Al3As2BP2 (Pmm2) / PBE (remark: doubtful) / mean electronic dielectric constant ε_∞: 9.802 / mean long-wavelength refractive index: 3.131
wurtzite ZnSe (P63mc), +1% uniaxial strain along [0001] / PBEsol (remark: doubtful) / mean electronic dielectric constant ε_∞: 7.347 / mean long-wavelength refractive index: 2.711 [lab value: unstrained ZnSe (F-43m): electronic permittivity 5.7, refractive index 2.4 (infrared)]
Pb2ZrTiO6 (Amm2) / PBEsol / mean electronic dielectric constant ε_∞: 6.511 [lab value: PbZr0.5Ti0.5O3 (perovskite, P4mm): electronic permittivity 5.64 (film, spectroscopic ellipsometry)]
GaAl2PAs2 (P3m1), +1% biaxial strain in the (0001) plane / PBEsol (remark: doubtful) / mean electronic dielectric constant ε_∞: 10.42 / mean long-wavelength refractive index: 3.228
Al5As2P3 (Imm2) / PBEsol (remark: doubtful) / mean electronic dielectric constant ε_∞: 8.773 / mean long-wavelength refractive index: 2.962
rubidium hexabromotellurate(IV) (Fm-3m), constrained to the Rb2TeCl6 lattice / PBE / mean electronic dielectric constant ε_∞: 4.532 / mean long-wavelength refractive index: 2.129 / birefringence (n_e − n_o): 0.000
ClGaHgS2 (P2/m) / PBE (remark: doubtful) / mean electronic dielectric constant ε_∞: 6.975
K2O6PV (Fm-3m), at p = 9 GPa / PBE (remark: doubtful) / mean electronic dielectric constant ε_∞: 9.705 / mean long-wavelength refractive index: 3.115